First-principles data

Compound & Space group & Case & Theory & Bulk modulus B [GPa] & experiment \\
\hline
ordered AlSe$_{0.5}$S$_{0.5}$ & No. 186 & - & PET-OMat-S+D3(BJ) (machine-learned potential) & 33 & - \\
ordered Sc$_{0.5}$In$_{0.5}$N & No. 141 & - & SevenNet-0+D3(BJ) (machine-learned potential) & 183 & - \\
ReSSe & No. 160 & - & rev-vdW-DF2 & 48 & - \\
GaBAs2 & P-4m2 & on the lattice of AlBAs2 & PET-OMAD-S (machine-learned potential) & 87 & - \\
ordered Mg$_{0.75}$Zn$_{0.25}$O & No. 166 & - & PBEsol & 164 & - \\
Mg$_{3}$Si$_{2}$GeP$_{6}$ & No. 157 & - & MACE-MPA-0 (machine-learned potential) & 53 & - \\
Zr3N4 & I-43d & - & MACE-MPA-0 (machine-learned potential) & 65 & Zr3N4 (cubic (c-Zr3N4), I-43d): bulk modulus 219 GPa \\
Zn3Bi2S2Cl8 & C2/m & - & PBE+D3 & 33 & - \\
rock-salt SnS & Fm-3m & - & PBE & 55 & SnS (Pnma): bulk modulus 36.6 GPa (synchrotron powder XRD under pressure) \\
ordered AlP$_{0.375}$As$_{0.625}$ & No. 160 & - & GFN1-xTB (tight binding) & 68 & - \\
FeHgBaAs$_{2}$ & No. 22 & - & PET-OMat-S (machine-learned potential) & 47 & - \\
WTa$_{2}$Si$_{6}$ & No. 21 & - & MACE-MPA-0 (machine-learned potential) & 277 & - \\